Within PW91, ordered W$_{0.75}$Mo$_{0.25}$Ge$_{0.5}$Si$_{1.5}$ (Imm2) is found to have a DOS within ~0.4 eV of E$_F$ of 0.168 states/eV per atom. Sb$_{S}$ (site 1 of 7) in NbS$_7$SeW$_3$ (P3m1) (site fraction 1/21) was studied in r²SCAN+D3(BJ) (remark: doubtful: the average over energy may be far from the value at the Fermi level itself, and can even change the other way), where its DOS within ~0.4 eV of E$_F$ equals 0.188 states/eV per atom. A neutral La interstitial in NaLaNi4Si2 (P-6m2) (32-atom cell) was studied in DFT (PBEsol), where its DOS within ~0.4 eV of E$_F$ equals 0.630 states/eV per atom. Within DFT (PBEsol), W is found to have a DOS within ~0.4 eV of E$_F$ of 0.484 states/eV per atom, a direction-averaged Drude plasma frequency of 7.489 eV and a direction-averaged ρλ of 8.371 10⁻¹⁶ Ω m². Experimentally, it has a plasma energy of 7 eV (infrared surface-wave interferometry). Experimentally, W (Im-3m) has a product of resistivity and mean free path of 10.1 10⁻¹⁶ Ω m² (film, by Fuchs' model, Fuchs-Sondheimer fit of resistivity against thickness). A neutral Ti vacancy in B2 TiRu (Pm-3m) (32-atom cell) was studied in DFT-LDA, where its DOS within ~0.4 eV of E$_F$ equals 0.393 states/eV per atom. IrSi$_4$Ti$_3$ (Pm) was studied in DFT (PBE), where its DOS within ~0.4 eV of E$_F$ equals 0.566 states/eV per atom. Within rev-vdW-DF2, Li$_{Zn}$ in Cu$_3$Mg$_2$Zn (R$\bar{3}$m) (site fraction 1/4) is found to have a DOS within ~0.4 eV of E$_F$ of 0.393 states/eV per atom. Within DFT-LDA, neutral V$_{Al}$ (site 2 of 5) in ordered W$_{0.5}$Mo$_{0.5}$Al$_5$ (P312) (periodic cell with 36 atoms) is found to have a DOS within ~0.4 eV of E$_F$ of 0.284 states/eV per atom. C$_4$Si$_3$W (P3m1) was studied in DFT (PBE), where its DOS within ~0.4 eV of E$_F$ equals 0.197 states/eV per atom. Mn$_{Fe}$ (next to 4 Co, 4 Ni and 4 Pt) in Co$_3$Fe$_2$Ni$_2$Pt (Pmmm) (doped with 12.5% manganese) was studied in r2SCAN meta-GGA, where its DOS within ~0.4 eV of E$_F$ equals 0.656 states/eV per atom, its spin polarization around the Fermi energy equals -58.44 %, its cell spin magnetic moment equals 52.32 μB and its highest spin moment of any atom equals 3.536 μB. Nb$_{Zr}$ in ordered Zr$_{0.5}$Ti$_{0.5}$Si$_2$ (F222) (site fraction 1/6) was studied in DFT (PBEsol), where its DOS within ~0.4 eV of E$_F$ equals 0.339 states/eV per atom. A neutral B-on-P antisite in InB2P2As (I-4m2) (30-atom cell) was studied in DFT (PBE), where its DOS within ~0.4 eV of E$_F$ equals 0.101 states/eV per atom. Cl$_{S}$ (site 1 of 4) in Mo$_3$S$_8$Ta (P$\bar{6}$m2) (site fraction 1/24) was studied in GFN1-xTB (tight binding), where its DOS within ~0.4 eV of E$_F$ equals 0.174 states/eV per atom. Within optB88-vdW, neutral C$_{i}$ in CGe$_2$Si$_3$ (P3m1) (periodic cell with 24 atoms) is found to have a DOS within ~0.4 eV of E$_F$ of 0.241 states/eV per atom. Within GFN1-xTB (tight binding), neutral C$_{Si}$ (next to 2 C) in CSi$_5$ (Imm2) (periodic cell with 30 atoms) is found to have a DOS within ~0.4 eV of E$_F$ of 0.125 states/eV per atom. Within r2SCAN meta-GGA, AuIn$_2$Sn$_2$ (Fmm2) (remark: doubtful) is found to have a DOS within ~0.4 eV of E$_F$ of 0.445 states/eV per atom.